{"formula": "Ti2NbMo5", "sg": "I4/mmm", "xc": "SOGGA11", "calculated band gap [eV]": 0.00}
{"formula": "C6H8N8Se8", "sg": "C2/m", "case": "at 3 GPa", "xc": "HSE06+D3(BJ)", "volume [Å³ per atom]": 12.3}
{"formula": "Hg3SnPb2As3Sb3", "sg": "Cm, No. 8", "xc": "PBEsol", "remark": "without LO-TO splitting", "highest zone-center phonon frequency [cm⁻¹]": 206}
{"formula": "CoGa2SSe3", "sg": "P1", "xc": "HSE06", "remark": "not the ground state; doubtful", "mean electron effective mass [electron masses]": 1.88}
{"formula": "Li2BaGeS3Se", "sg": "Cm", "xc": "HSE06", "mean electron effective mass [electron masses]": 0.41}
{"formula": "ordered Mg0.4Cd0.6Se0.6Te0.4", "sg": "R3m, No. 160", "case": "-3% equibiaxial strain in (10-10)", "xc": "PBEsol", "remark": "doubtful: the gap is so narrow that the bands may be inverted", "hole mass (harmonic mean over directions) [m_e]": 0.202}
{"formula": "VNi2Ga", "sg": "P4/mmm, No. 123", "xc": "MACE-MPA-0 (machine-learned potential)", "shear modulus (Hill average) [GPa]": 64.99, "Young's modulus (Hill average) [GPa]": 172.5, "elastic constant C11 [GPa]": 226.9, "elastic constant C12 [GPa]": 121.4, "elastic constant C13 [GPa]": 143.8, "elastic constant C33 [GPa]": 224.9}
{"formula": "hexagonal La2O3", "case": "-1% equibiaxial strain in (11-20)", "xc": "PBEsol", "strain normal to the (11-20) plane [%]": 1.023}
{"formula": "Zr3Ir2PdGaAl2", "sg": "Amm2, No. 38", "xc": "PET-MAD-S 1.6 (machine-learned potential)", "shear modulus (Hill average) [GPa]": 55.40, "Young's modulus (Hill average) [GPa]": 147.9, "Poisson's ratio (Hill average)": 0.335, "longitudinal speed of sound in a polycrystal [km/s]": 4.849, "transverse speed of sound in a polycrystal [km/s]": 2.418, "elastic Debye temperature [K]": 312.3}
{"formula": "BeCdHgSe3", "sg": "P3m1, No. 156", "xc": "HSE06", "formation energy [eV per atom]": -0.54}
{"formula": "Mg7Li", "sg": "P-6m2, No. 187", "xc": "HSE06", "calculated band gap [eV]": 0.00}
{"formula": "Ti3TaMn4", "sg": "C2/m, No. 12", "xc": "PBEsol", "longitudinal speed of sound in a polycrystal [km/s]": 6.206, "transverse speed of sound in a polycrystal [km/s]": 3.228, "elastic Debye temperature [K]": 457.1}
{"formula": "GeBr4", "sg": "I-42m, No. 121", "case": "external pressure of 6 GPa", "xc": "HSE06+D3", "mean electron effective mass [electron masses]": 0.63}
{"formula": "C8H32N4O16P4", "sg": "I-4, No. 82", "case": "external pressure of 2 GPa", "xc": "PBEsol+D3", "remark": "doubtful", "hole mass (harmonic mean over directions) [m_e]": 6.707}
{"formula": "beta-HgS", "sg": "F-43m", "case": "+2.4% uniaxial strain along [110]", "xc": "AM05", "volume [Å³ per atom]": 26.4, "experiment": "unstrained HgS (F-43m): volume = 25.05 Å³/atom (diffraction)"}
{"formula": "CrFeCo4Al2", "sg": "R-3m, No. 166", "xc": "HSE06", "volume [Å³ per atom]": 11.9}
{"formula": "Ca3SiO", "sg": "Pnma", "xc": "N12", "remark": "doubtful", "calculated band gap [eV]": 0.00, "experiment": "band gap = 0.87 eV (powder, diffuse reflectance)"}
{"formula": "corundum-type V2O3", "case": "+2% [11-20] uniaxial strain", "xc": "PBEsol", "net magnetic moment [μB per atom]": 0.44}
{"formula": "K2YBiS4", "sg": "P2/m, No. 10", "xc": "PBEsol", "remark": "without LO-TO splitting", "highest zone-center phonon frequency [cm⁻¹]": 262}
{"formula": "Pt3Ni3GeSi2", "sg": "I-4m2", "case": "at 6 GPa", "xc": "r²SCAN", "volume [Å³ per atom]": 13.9}
{"formula": "C14H4S12", "sg": "P2_1, No. 4", "xc": "rVV10", "volume [Å³ per atom]": 15.7, "experiment": "volume = 16.21 Å³/atom (210 K, diffraction)"}
{"formula": "Ir2In5", "sg": "C2/c, No. 15", "xc": "PET-OMat-S (machine-learned potential)", "bulk modulus [GPa]": 89}
{"formula": "InAl4PSb4", "sg": "I-4", "xc": "evGW0@r2SCAN", "calculated smallest direct gap [eV]": 2.107}
{"formula": "PuOs2Ge2", "sg": "I4/mmm, No. 139", "xc": "r²SCAN", "density of states within about 0.2 eV of the Fermi level [states/eV per atom]": 0.768, "spin polarisation near the Fermi level [%]": 22.92, "largest spin moment on one atom [μB]": 5.132}